Computed values

B1 scandium nitride, uniaxially strained by -1.2% along [110] | DFT (PBEsol) (remark: without LO-TO splitting) | highest zone-center phonon 324 cm-1 [measured: ScN (Fm-3m): highest zone-centre phonon = 340.7 cm⁻¹ (film, spectroscopic ellipsometry)]